DFT results

According to BLYP, substitutional nitrogen on the oxygen site (N_{O}) (site 4 of 4) in CuGaW2O8 (P2) (site fraction 1/16) has a calculated largest gap near E_F of 0.994 eV and a calculated E_gap (HOMO-LUMO) of 0.000 eV.
According to rVV10, substitutional antimony on the tellurium site (Sb_{Te}) (site 2 of 4) in WMo3Se4Te4 (P3m1) (site fraction 1/12) has a calculated largest gap near E_F of 0.347 eV and a calculated E_gap (HOMO-LUMO) of 0.000 eV.
In the lab, GaP (F-43m) shows a band gap of 2.26 eV (zinc blende, indirect). At the GGA-PBEsol level, zinc-blende GaP shows a calculated largest gap near E_F of 1.458 eV and a calculated E_gap (HOMO-LUMO) of 1.458 eV.
According to GGA-PBE, Ta substituting for Ti in Sr2PbTiO6 (P4mm) (1 in 4) has a calculated largest gap near E_F of 0.369 eV and a calculated E_gap (HOMO-LUMO) of 0.000 eV.
According to LAK, ordered Sn0.2Si0.8C (P3m1) has a calculated largest gap near E_F of 1.422 eV and a calculated E_gap (HOMO-LUMO) of 1.422 eV.
At the GGA-PBE level, ScIn2GaO6 (R3) shows a calculated largest gap near E_F of 2.238 eV and a calculated E_gap (HOMO-LUMO) of 2.238 eV.
According to PBEsol0, N substituting for O (site 1 of 2) in NaLiNb2O6 (R3) (1 in 24) (remark: doubtful) has a calculated largest gap near E_F of 3.062 eV.
In experiments on HfTiO4 (orthorhombic, Pbcn), the optical gap is 3.42 eV (film, as deposited, indirect allowed transition, XPS Hf:Ti 0.48:0.52, optical absorption). According to r2SCAN0, HfTiO4 (P-421m) has a calculated largest gap near E_F of 5.040 eV and a calculated E_gap (HOMO-LUMO) of 5.040 eV.
Experiment gives SnSSe (alloy, P-3m1) a band gap of 1.59 eV (nanostructure, diffuse reflectance). According to SCAN, Bi substituting for Sn (next to 6 S) in SnSSe (P3m1) (1 in 8) has a calculated largest gap near E_F of 0.446 eV and a calculated E_gap (HOMO-LUMO) of 0.000 eV.
Experiment gives YInO3 (P63cm) a band gap of 3.8 eV (powder, diffuse reflectance edge). At the r²SCAN level, YInO3 (R32) shows a calculated largest gap near E_F of 3.260 eV and a calculated E_gap (HOMO-LUMO) of 3.260 eV.
In the lab, Na3BiO4 (P2/c) shows a band gap of 2.61 eV (monoclinic, powder). According to r2SCAN+rVV10, Na3BiO4 (P2/c) has a calculated largest gap near E_F of 2.479 eV and a calculated E_gap (HOMO-LUMO) of 1.578 eV.
According to r2SCAN0, a neutral cesium vacancy defect (Va_{Cs}) (12-fold site) in Cs3ScV2O8 (P-3m1) (supercell of 28 atoms) (remark: doubtful: the k-mesh, or the interpolation on it, may be too coarse) has a calculated largest gap near E_F of 4.680 eV and a calculated E_gap (HOMO-LUMO) of 0.502 eV.
At the SCAN level, V substituting for W in a sheet of WS2 (under +0.5% of biaxial strain in its plane, 25% V) shows a calculated largest gap near E_F of 1.500 eV and a calculated E_gap (HOMO-LUMO) of 0.000 eV.
At the PBE0@PBE level, a neutral oxygen vacancy defect (Vac_{O}) (site 2 of 3) in ordered Sn0.75Ge0.25O2 (Cmmm) (supercell of 24 atoms) shows a calculated largest gap near E_F of 2.814 eV and a calculated E_gap (HOMO-LUMO) of 2.814 eV.
According to HSE03, a freestanding sheet of ordered SiAs0.5P0.5 has a calculated largest gap near E_F of 2.341 eV and a calculated E_gap (HOMO-LUMO) of 2.341 eV.
At the r2SCANh level, SnGeSeTe (Pm) shows a calculated largest gap near E_F of 0.972 eV and a calculated E_gap (HOMO-LUMO) of 0.972 eV.